DFT results

Calculations on kotoite-type manganese orthoborate with r2SCAN+U, with HSE06's ε∞ yield a wavenumber of the highest vibrational mode at the Brillouin zone center with TO–LO splitting of 1389 cm⁻¹ and a zero-frequency birefringence of 0.121.
Calculations on the (321) CoSc2 surface in I4/mcm with r²SCAN yield a surface energy of 1.3 J/m2.
With r2SCAN+U, we obtain for CrCaF6 in R-3 a mean atomic volume of 14 A^3/atom. Experimentally, CrCaF6 (R-3) has a volume of 14.54 Å³/atom (diffraction).
Calculations on SnZrSe4 in Imm2 with Boltzmann equation in r2SCAN+rVV10 (remark: relaxed again to a c axis 6% shorter than its try's) yield a relative coherence contribution to the lattice thermal conductivity at room temperature (BTE, r2SCAN) of 3.14 %, a κL anisotropy (max/min) at room temperature from the r²SCAN phonon BTE of 6.08, a κ_lat along the lowest-conductivity axis (T = 300 K, BTE, r²SCAN) of 0.86 W/m-K, a mean relative spectral width of the phonon modes at room temperature from Boltzmann transport theory at the r²SCAN level of 3.20 % and a direction-averaged lattice contribution to the thermal conductivity at room temperature from Boltzmann transport theory at the r2SCAN level of 3.09 W/m-K.
With r2SCAN+U, we obtain for the (311) V2SiO4 surface in Fd-3m a surface energy of 1.9 J/m2.
With G0W0@r2SCAN, we obtain for Ti2ZrN in Cmmm a G0W0 quasiparticle lifetime of electrons 2 eV above the Fermi level of 5.6 fs, a mean free path for inelastic scattering of 2 eV electrons at the G0W0 level of 2.1 nm, a mean free path for inelastic scattering of 5 eV electrons at the G0W0 level of 0.3 nm, a τh at 2 eV (G₀W₀) of 2.5 fs and a G0W0 hole inelastic mean free path at 2 eV of 0.7 nm.
Calculations on GaTmO3 in Pnma with HSEsol (remark: 4f moments left out) yield a magnetic moment of 0.0 Bohr magnetons per atom.
With phonons alone in r2SCAN, at 300 K, we obtain for Pd5P2 in C2/c a r2SCAN electron mean free path at room temperature, including any spin-orbit correction of 3.9 nm and a phonon contribution to the electrical resistivity at room temperature of 76.15 uOhm cm.
With r2SCAN+rVV10, we obtain for Ba2SnBi2 in Immm a volumetric mass density of 7.16 g/cm^3, a formation energy ΔEcp relative to the most competing phases of 42 meV/atom, a cohesive energy (E_coh) of 3.48 eV/atom and a D(EF) of 0.45 per eV per atom.
With r²SCAN, we obtain for MgTaN2 in R-3m a shear modulus of 165 GPa and a tensile modulus of 402 GPa.
Calculations on Al2GeTe in I-42d with AMSET without the carriers' screening of phonons (r2SCAN's bands fitted to HSE06's, with spin-orbit coupling) yield a polar optical phonon (POP) fraction of intrinsic electron scattering at 600 K of 89 %, an n-type power factor anisotropy at 600 K (AMSET, best-axis peak over worst-axis value at the same doping) of 1.7, an n-type PF_max at 600 K (AMSET, best axis) of 36.9 μW/(cm K²), an electrical conductivity at an electron concentration of 10¹⁹ cm⁻³ and 600 K (AMSET) of 98 S/cm and an AMSET-calculated mobility at 600 K for an electron concentration of 10¹⁹ cm⁻³ of 61 cm² V⁻¹ s⁻¹.
Calculations on Tl2TcCl6 in Fm-3m with r²SCAN yield a magnetic moment of 0.0 Bohr magnetons per atom.
With G0W0@r2SCAN, we obtain for ordered In0.75Ga0.25Bi in P-43m a G0W0 quasiparticle lifetime of electrons 2 eV above the Fermi level of 9.1 fs, a mean free path for inelastic scattering of 2 eV electrons at the G0W0 level of 5.6 nm, a mean free path for inelastic scattering of 5 eV electrons at the G0W0 level of 1.3 nm, a τh at 2 eV (G₀W₀) of 3.9 fs and a G0W0 hole inelastic mean free path at 2 eV of 2.2 nm.
With r²SCAN, we obtain for Sc4C in P-3m1 a formation energy from the elements of -0.3 eV/atom.
With Boltzmann equation in r2SCAN, with Ag's mass set to 300, we obtain for AgGa3As2Se2 in C2 (temperature: 300, mass of: Ag, mass: 300.0) an average lattice thermal conductivity at room temperature (BTE, r2SCAN) with the atomic mass of one element changed of 3.30 W/m-K, a maximum directional κL at room temperature from the r2SCAN phonon Boltzmann transport equation with one element's mass modified of 3.71 W/m-K, a lowest directional κL at room temperature (r2SCAN, phonon BTE, mass of one element altered) of 2.95 W/m-K, a κL,max/κL,min at room temperature (r²SCAN, BTE, mass of one element modified) of 1.26, a mean phonon thermal conductivity of the isotopically pure crystal at room temperature from the Boltzmann transport equation in r2SCAN, with the mass of one element altered of 3.33 W/m-K and an average frequency-normalised phonon broadening at room temperature from Boltzmann transport in r2SCAN with a modified mass for one element of 1.60 %.
With r²SCAN, we obtain for Ga3RhYGe in Cmcm (spin-orbit: if heavy) a r2SCAN square-wire resistivity ρ (w = 8 nm, T = 300 K, any SOC correction included) of 32.0 uOhm cm.